Q: What does LDA give for O<sub>8</sub>ScTa<sub>2</sub>Y in #3?
A: The hole effective mass (harmonic mean over directions) is 1.964 mₑ.

Q: What does PBEsol give for CdCu<sub>3</sub>S<sub>2</sub>Se<sub>2</sub> in #156?
A: The formation energy per atom is -0.2 eV atom⁻¹.

Q: What does PBE give for Ce2ZnZrO6 in Fm-3m?
A: The magnetic moment is 0.2 μ_B/atom.

Q: What does PBEsol give for HfNb<sub>2</sub>O<sub>8</sub>Zr in #21 (remark: doubtful)?
A: The near-Fermi-level density of states (DOS, window half-width ≈ 0.4 eV) is 0.504 states/eV per atom.

Task: estimate the r2SCAN+rVV10 result for AlSb (biaxially strained by -3% in the (001) plane).
Answer: volume 28 Å^3/atom
In the lab, unstrained AlSb (F-43m) shows a volume of 28.86 Å³/atom (diffraction).

Q: What does PET-MAD-S 1.6+D3(BJ) (machine-learned potential) give for wurtzite BeTe in #186?
A: The K<sub>0</sub> is 57 GPa.
In experiments on BeTe (F-43m), the bulk modulus is 66.8 GPa.

Task: estimate the MS2 result for Zr3Si5C8 in P-4 (+1.5% biaxial strain in the (100) plane).
Answer: volume 13 Å^3/atom

Q: What does r2SCAN+D3(BJ) give for NbPtSe2Te2 in Pm?
A: The shortest Nb–neighbor distance in the first coordination shell is 2.571 angstrom and the distance from Nb to its farthest first-shell neighbor is 3.115 angstrom.

Task: estimate the PBEsol result for α-F<sub>2</sub>Pb.
Answer: lattice parameter a 6.408 angstrom, cell parameter along the b axis 3.864 angstrom, unit-cell parameter c 7.664 angstrom, density 8.583 g/cm3 and mean distance to the closest neighbouring atom 2.425 angstrom
Measurements on it find a = 6.44, b = 3.899, c = 7.651 Å (diffraction, on the paper's own axes) and a density of 8240 kg/m³ (orthorhombic, 298 K).

Q: What does PET-MAD-S 1.6 (machine-learned potential) give for C<sub>2</sub>TaTi in #59?
A: The lowest optical phonon frequency at Γ (imaginary shown as negative) is 105.4 1/cm.

Q: What does PBEsol give for CrN<sub>7</sub>Ti<sub>5</sub>Zr in #107?
A: The near-Fermi-level density of states (DOS, window half-width ≈ 0.4 eV) is 0.416 states/eV per atom, the spin polarisation in the vicinity of the Fermi level is 1.57 % and the largest local spin magnetic moment μ<sub>spin</sub> is 1.888 μB.

Q: What does HSE03 give for CaCo<sub>2</sub>O<sub>4</sub> in #59?
A: The computed min. direct gap is 3.807 eV.